DFT results

[mBEEF] ordered Cd0.5Zn0.5Te in Pmm2, orthorhombic, (001) in-plane biaxial strain of +2%: calculated bandgap = 1.24 eV
[DFT-PBEsol] Mg6SO3Se2 in P1, triclinic, (100) in-plane biaxial strain of +3% (remark: without LO-TO splitting): maximum zone-center phonon frequency (no LO-TO splitting) = 522 cm⁻¹
[DFT-r2SCAN] Hf2InN in R-3m: basal-plane resistivity scaling figure of merit (ρ_0λ) = 16.54 10⁻¹⁶ Ω m², bulk resistivity × MFP, c direction = 16.97 10⁻¹⁶ Ω m²
[r2SCAN+SOC] Zr3O in R-3c: atomic volume = 18.0 Å³ per atom; vs measured: volume = 17.83 Å³/atom (diffraction)